Calculations on MoTiN2 (C2) with PBEsol yield a density of states N(E) averaged over approximately E_F ± 0.4 eV of 0.477 states/eV per atom.
With PBE+D3(BJ), we obtain for LiAu2 (#191) an average volume per atom of 17.1 Å3/atom.
Calculations on wurtzite SiGe (biaxial ε_∥ = +1%, (0001) plane) with PBEsol (remark: doubtful: the gap is so narrow that the bands may be inverted) yield a m_e* of 0.12 m0.
Calculations on Pd4GeSi (Pmn21) with LAK yield a density of states N(E) averaged over approximately E_F ± 0.4 eV of 0.183 states/eV per atom.
Calculations on ThIrZn (P-62m) with PBEsol yield an average volume per atom of 19.9 Å3/atom.
With PBE, we obtain for MgCl2 (P42/mnm) a m_e* of 0.37 m0.
Calculations on α-BiBO (biaxial ε_∥ = +0.75%, (100) plane) with PBE yield a m_e* of 0.97 m0.
With PET-OMat-S+D3(BJ) (machine-learned potential), we obtain for TaVO5 (#107) (at 2 GPa) an average volume per atom of 17.2 Å3/atom. In the lab, TaVO5 (Pnma) at ambient pressure shows a volume of 16.19 Å³/atom (diffraction).
With HSE06@PBE, we obtain for a two-dimensional (2D) nanosheet of SnPbSSe (+0.75% in-plane biaxial strain) a calculated E_gap of 1.19 eV.
With GFN1-xTB (tight binding), we obtain for InGaAlAs3 (#156) (uniaxial strain ε = -0.75% along [11-20]) a lowest zone-center optical phonon frequency (negative if imaginary) of 10.03 cm^-1.
Calculations on Cr5NiTe6 (P-3m1) with LDA yield a ΔE_f of 0.13 eV/atom.
Calculations on InFeCrO4 (#160) with PBE yield a magnetization M of 1.07 μB per atom.
With SevenNet-l3i5+D3(BJ) (machine-learned potential), we obtain for ZnSn3O4 (#107) (uniaxial strain ε = +2% along [001]) a total energy per atom referenced to zero strain of 0.596 meV/atom and a uniaxial stress (+ tensile, − compressive) of 0.546 GPa.
Calculations on Mn2FeNi (#123) (uniaxial strain ε = -0.75% along [110]) with PBE yield an average volume per atom of 11.8 Å3/atom.
Calculations on BaSi2 (P6/mmm) (at 1 GPa) with SevenNet-0 (machine-learned potential) (remark: without LO-TO splitting) yield a highest Γ-point phonon frequency of 257 cm^-1. In the lab, BaSi2 (orthorhombic, Pnma) shows a highest zone-centre phonon of 486 cm⁻¹ (film, Raman microscopy).
With WC, we obtain for K2PtH4 (#139) a calculated E_g (direct) of 2.693 eV.
With HSE06, we obtain for ceria (cerium(IV) oxide) (#225) (uniaxial strain ε = +4.5% along [111]) a calculated E_gap of 3.42 eV. As measured, unstrained CeO2 (cubic, Fm-3m) has a band gap of 3.2 eV.
Calculations on CsCl-type IrZr with MACE-MPA-0 (machine-learned potential) yield an average volume per atom of 18.3 Å3/atom. Experiment gives it a volume of 18.26 Å³/atom (diffraction).
With PET-OMat-S (machine-learned potential), we obtain for TiNiGe2Si2 (C2) (at 20 GPa) an average volume per atom of 12.8 Å3/atom.
With PBEsol, we obtain for Pd4GeSi3 (#6) an average distance from the Pd site to its 10 nearest neighbors of 2.668 Å.
Calculations on PtNiSi2 (#6) (shear strain of +1.5% between the [100] and [010] directions) with r2SCAN yield a density of states N(E) averaged over approximately E_F ± 0.4 eV of 0.277 states/eV per atom, a total energy per atom referenced to zero strain of 0.893 meV/atom and a τ of 1.393 GPa.
Calculations on lithium metatantalate (LiTaO3) (#63) with PBEsol yield a lowest zone-center optical phonon frequency (negative if imaginary) of 66.18 cm^-1 and a mean clamped-ion dielectric constant of 3.263. As measured, LiTaO3 (R3c) has an electronic permittivity of 4.527 (single crystal, along c, 300 K, polarized infrared reflectivity).
With LDA, we obtain for NiAs2O6 (#162) a calculated E_gap of 0.68 eV.
Calculations on Ag2CoSnO4 (#12) (FM) with r2SCAN yield a largest local magnetic moment (spin contribution) of 2.684 μ_B.
Calculations on MnSnN2 (#12) (biaxial ε_∥ = +0.8%, (010) plane) with PBE yield a density of states N(E) averaged over approximately E_F ± 0.4 eV of 0.092 states/eV per atom, a largest local magnetic moment (spin contribution) of 4.290 μ_B, a total energy per atom referenced to zero strain of 1.409 meV/atom and a mean in-plane stress (negative in compression) of 2.549 GPa.
Calculations on zinc telluride (ZnTe) with r2SCAN+D3(BJ) yield an average volume per atom of 27.8 Å3/atom. As measured, ZnTe (F-43m) has a volume of 28.08 Å³/atom (diffraction).
With PBEsol, we obtain for HfNb4N5 (#139) (at 6 GPa) a density of states N(E) averaged over approximately E_F ± 0.2 eV of 0.370 states/eV per atom.
With r2SCAN, we obtain for Co3Ni4Cu3 (#156) (biaxial ε_∥ = +2%, (0001) plane) a calculated E_gap of 0.00 eV.
With PBE0@PBE, we obtain for a sheet of W2MoS3Se3 (+3% biaxial strain in its plane) (remark: doubtful) an ionization potential of 5.84 eV.
Calculations on Pb4S3Se (R-3m) (-4.5% biaxial strain in the (0001) plane) with HSE06 (remark: doubtful: it includes the strain energy of another functional's geometry) yield a total energy per atom referenced to zero strain of 44.41 meV/atom.
With PBE, we obtain for ZnSnO2 (#6) (biaxial ε_∥ = -0.75%, (001) plane) a maximum first-shell O–neighbour separation r_max of 2.239 Å and an out-of-plane strain ε_⊥ for the (001) orientation of 0.899 %.
Calculations on Sn2GeTe3 (#164) with PBEsol yield an average volume per atom of 29.3 Å3/atom.